Simulation summary

According to r2SCAN+rVV10, a (103) slab of ordered GeSe0.5S0.5 [P2_1/m] (outermost layer Se, subsurface S, from the bulk band edges) has a VBM depth below vacuum of 5.5 eV. In experiments on GeSe0.5S0.5 (alloy, Pnma), the ionisation energy is 5.6 eV (XPS).